DFT results

phonons alone in r2SCAN, at 300 K gives TiP (space group P63/mmc) a mean free path of electrons at 300 K in r2SCAN of 8.5 nm.

r2SCAN predicts that Li2HgI4 (space group No. 6) has an energy of formation of -0.92 eV/atom.

r2SCAN predicts that CuBr-IV has a density-of-states mass of the electrons of 0.27 mₑ, an electron mass in the lightest direction of 0.27 mₑ, an electron mass in the heaviest direction of 0.30 mₑ, an electrons' distance to the next band at their edge of 3.11 eV, a density-of-states mass of the holes of 3.07 mₑ and a hole mass in the lightest direction of 1.41 mₑ. In experiments on CuBr (F-43m), the hole mass is 1.4 m_e (weighted average). In experiments on CuBr (cubic (Td), F-43m), the electron mass is 0.25 m_e (single crystal).

HSE06 gives LiCuSnSe3 (space group No. 8) a net moment of 0.00 μB/atom.

r2SCAN gives SnCl3 (space group R-3) a net moment of 0.00 μB/atom.

r2SCAN predicts that CaSn (space group P4/mmm) has a share of sunlight that a flat surface absorbs of 37 %, a plasmonic quality −ε1/ε2 at 250 nm of 0.39, a reflectance at 250 nm of 47 % and a transmittance of daylight through a film 10 nm thick of 51 %.

rev-vdW-DF2 gives Sr2TlN (space group Cmcm) a density of 6.29 g/cm³, an energy above competing phases of -32 meV/atom and a states at Fermi level of 0.45 per eV per atom.

r2SCAN+U gives CoF3 (space group No. 15) a volume of 12.0 Å³/atom. Experiment gives CoF3 (R-3c) a volume of 12.09 Å³/atom (diffraction).

Boltzmann equation in PET-MAD, on a structure that the potential relaxed and DFT didn't predicts that Pb2Lu2O7 (space group No. 227) (temperature: 300) has a share of the lattice thermal conductivity that is tunnelling between modes at 300 K by the Boltzmann equation in a learned potential of 17 %, a share of the heat-carrying phonons' scattering that is by four-phonon collisions at 300 K by the Boltzmann equation in a learned potential of 5 % and a free path beyond which half of the heat is carried at 300 K by the Boltzmann equation in a learned potential of 27.8 nm.

r2SCAN gives Ti2Rh6B (space group No. 225) an energy of formation of -0.73 eV/atom.

r2SCAN with spin-orbit coupling gives LiPmCu2As2 (space group No. 164) a conductivity mass with 10²⁰ electrons per cm³ at 300 K of 0.21 mₑ and a conductivity mass with 10²⁰ holes per cm³ at 300 K of 0.29 mₑ.

r2SCAN+rVV10 predicts that CaTl5PbH (space group No. 129) (wavelength: 633, thickness: 10) has a least plasma energy over polarisations of 0.56 eV, a reflectance at 633 nm of 74 %, a plasmonic quality −ε1/ε2 at 633 nm of 1.08, a lightness L* of 88, a redness a* of 1 and a yellowness b* of 2.